| Compound | Space group | System | expt. | Method | Result |
|---|---|---|---|---|---|
| TiO2-B | - | -0.75% biaxial strain in the (100) plane | unstrained TiO2 (P42/mnm): volume 10.41 Å³/atom (diffraction) | MACE-MPA-0 (machine-learned potential) | mean atomic volume 12.2 A^3/atom |
| ordered Ga0.5Al0.5N | P3m1 | - | - | PBEsol | mean atomic volume 10.9 A^3/atom |
| barium manganese arsenide BaMn2As2 | I4/mmm | spins alternating (110) planes | BaMn2As2 (ThCr2Si2 type, I4/mmm): ordered moment 3.9 μB (for Mn) | AM05 | density of states within about 0.4 eV of the Fermi energy 0.419 states/eV per atom; largest atomic spin magnetic moment 3.637 μB |
| Ge3 S1 Se1 Te1 | P3m1 | - | - | PBE | hole effective mass (harmonic mean over directions) 0.270 mₑ |
| ordered Ge0.2Si0.8 | R3m | -0.75% uniaxial strain along [11-20] | - | Tersoff (force field) | mean atomic volume 20.4 A^3/atom |
| silver scandium selenide AgScSe2 | R-3m | - | - | MACE-MPA-0 (machine-learned potential) | ΔH_f -1.05 eV per atom |
| C1 Ge1 | P3m1 | -1.5% biaxial strain in the (0001) plane | - | PBEsol | elastic strain energy 8.493 meV/atom; mean in-plane stress (negative in compression) -7.844 GPa |
| Mn1 Na2 O6 Si2 | Fdd2 | - | - | r²SCAN | magnetic moment 0.45 μB/atom |